Computed values

Formula; Symmetry; System; Theory; Remark; Result; observed
NaAg3ZrSe4; P-43m; -; DFT-HSE06; -; "theoretical minimum vertical band gap 2.678 eV; harmonic average of the effective mass of holes over crystal directions 0.656 m0; modulus of rigidity (Hill average) 11.06 GPa; E_VRH 29.42 GPa; elastic constant C11 51.03 GPa; elastic constant C12 17.78 GPa"; -
ordered Hg₀.₅Zn₀.₅Se₀.₂₅S₀.₇₅; No. 5; -; DFT-HSE06; -; "volumetric mass density 6.243 g/cc; average nearest-neighbor distance 2.420 Å; lattice parameter a 12.70 Å; b-axis lattice constant 5.750 Å; c lattice constant 5.758 Å; conventional unit-cell parameter β 116.6 degrees"; -
Ta2Co3Al; Cmmm; -; PET-OMat-S (machine-learned potential); -; softest optical mode frequency at q = 0 (negative if unstable) 56.95 1/cm; -
ScPtP; No. 187; -; DFT-PBEsol; without LO-TO splitting; highest optical phonon frequency at Γ 355 1/cm; -
Au₃NbSeTe₃; No. 160; -; r2SCAN0; -; mean atomic volume 30 A^3/atom; -
LiCuP₂; No. 12; -; PET-MAD-S 1.6 (machine-learned potential); -; formation enthalpy -0.2 eV/atom; -
Ba₂Zn₂Al; No. 71; -; DFT (LDA); -; softest optical mode frequency at q = 0 (negative if unstable) 62.69 1/cm; -
MgCaO₂; No. 59; -; DFT-PBEsol; without LO-TO splitting; highest optical phonon frequency at Γ 530 1/cm; -
CuAl2-type Ta₂Ni; No. 140; -; BEEF-vdW; -; electronic DOS in a window of about ±0.2 eV centered on the Fermi energy 1.021 states/eV per atom; -
Pb₄GeSe₃Te₂; No. 160; -; DFT-HSE06; -; softest optical mode frequency at q = 0 (negative if unstable) -82.62 1/cm; -
CuAl₃P₂Se₂; No. 115; -; HLE17; -; electron band mass 0.50 m0; -
BaPbW₂O₈; No. 119; -; r2SCAN+rVV10; -; mean atomic volume 18 A^3/atom; -
W2SnSe3S2Te; Cm; -; optB88-vdW; doubtful: the gap is so narrow that the bands may be crossed or inverted; theoretical bandgap 0.0 eV; -
KLi₂CuO₂; No. 139; -; SOGGA; without LO-TO splitting; highest optical phonon frequency at Γ 640 1/cm; -
TlInTe₂; No. 119; -; vdW-DF3-opt1; -; theoretical bandgap 0.3 eV; TlInTe2 (I4/mcm): band gap = 0.86 eV (indirect)
MgB2GeN4; I-42m; -1.2% uniaxial strain along [100]; GW (G0W0 from HSE06); -; theoretical bandgap 4.8 eV; -
Rb2NaLi3H6; C2; -; DFT-PBEsol; -; "average ε∞ 3.409; polarization-averaged long-wavelength refractive index 1.846"; -
AlB₂N₂P; No. 119; -; HLE16; -; electron band mass 0.48 m0; -
HfPdGa; No. 187; -; r2SCAN+SOC; -; mean atomic volume 17 A^3/atom; HfPdGa (P-62c): volume = 16.99 Å³/atom (293 K, diffraction)
zinc-blende InN; -; -1.6% biaxial strain in the (001) plane; DFT-PBEsol; -; softest optical mode frequency at q = 0 (negative if unstable) 452.5 1/cm; -
AgAl₅; No. 47; -; DFT-HSE06; -; formation enthalpy 0.0 eV/atom; -
TlNaTeBr₄Cl₂; No. 5; -; DFT-HSE06; -; theoretical bandgap 2.8 eV; -
Pb₅CdS₆; No. 12; -; revTPSS; doubtful: it includes the strain energy of another functional's geometry; formation enthalpy -0.5 eV/atom; -
SnGe₄Si; No. 44; -; MACE-MPA-0 (machine-learned potential); -; "modulus of rigidity (Hill average) 32.04 GPa; E_VRH 82.95 GPa; isotropic Poisson ratio (VRH) 0.294; HV (empirical estimate) 4.838 GPa; polycrystalline longitudinal elastic wave velocity vl 4.722 km s⁻¹; polycrystalline shear wave velocity 2.548 km s⁻¹"; -